| Crystal | Space group | System | Theory | Remark | Result | observed |
|---|---|---|---|---|---|---|
| Ga$_4$AsN$_3$ | P$\bar{4}$3m | - | PET-OMat-S (machine-learned potential) | - | GaAs–GaN mixing energy (F$\bar{4}$3m endmembers as reference) 279.8 meV per atom | - |
| CaIn2TiO6 | R3 | at 9 GPa | HSE06+BSE | doubtful: the reference from which the result counts may be unsound | exciton binding energy (lowest direct state) 0.558 eV | - |
| Cr$_6$AlGe | Pm$\bar{3}$ | - | DFT-LDA | doubtful: it includes the strain energy of another functional's geometry | E$_f$ -0.13 eV/atom | - |
| Cu$_2$Bi$_2$O$_2$SSe | P4mm | uniaxial [001] strain of -2.4% | HSE06+D3(BJ) | - | volume 15.7 Å3/atom | - |
| PtAl$_5$ | I4/mcm | - | SG4 | - | volume 16.6 Å3/atom | - |
| NbV$_3$Ni$_8$ | Immm | - | DFT (PBEsol) | without LO-TO splitting | highest phonon wavenumber at q = 0 (without LO–TO splitting) 288 1/cm | - |
| C15 TiCo$_2$ | - | - | RPA@r2SCAN | - | E$_f$ -0.22 eV/atom | - |
| Mg$_3$Zn$_2$Ag$_3$ | P$\bar{6}$2m | - | DFT (PBEsol) | - | E$_f$ -0.11 eV/atom | - |
| ordered Cd$_{0.25}$Zn$_{0.75}$Se | P$\bar{4}$m2 | under biaxial strain of -1.5% in the (110) plane | HSE06 hybrid DFT | - | lowest Γ-point phonon frequency excluding acoustic modes (imaginary reported as negative) 46.23 1/cm | - |
| ScIn$_2$Al | I$\bar{4}$m2 | - | HSE06 hybrid DFT | - | volume 21.3 Å3/atom | - |
| PtF$_4$ | Fdd2 | - | DFT (PBEsol) | - | lattice constant a 9.316 angstrom; b 9.480 angstrom; ρ 6.919 g cm⁻³; mean nearest-neighbour (NN) spacing 1.914 angstrom | a = 9.284, b = 9.59, c = 5.712 Å (293 K, diffraction, on the paper's own axes), density = 7.08 g/cm³ |
| ordered Ba$_{0.5}$Sr$_{0.5}$LaF$_5$ | C2 | - | HSE06 hybrid DFT | - | calculated electronic band gap 9.14 eV | - |
| Nb$_4$CN$_3$ | Pm | - | MACE-MPA-0 (machine-learned potential) | - | bulk modulus B$_0$ 245 GPa | - |
| Ga$_4$SiO$_8$ | C2/m | under biaxial strain of +3% in the (001) plane | PET-OMAD-S (machine-learned potential) | - | strain energy 18.35 meV per atom; average in-plane stress (σ$_{xx}$ + σ$_{yy}$)/2 (tensile > 0) 9.175 GPa | - |
| LiAlCl$_4$ | I$\bar{4}$ | - | PBEsol+D3 | - | calculated E$_g$ (direct) 5.946 eV | - |
| ScRh$_2$NiB | P4/mmm | under biaxial strain of -1.5% in the (110) plane | DFT (PBEsol) | without LO-TO splitting | highest phonon wavenumber at q = 0 (without LO–TO splitting) 686 1/cm | - |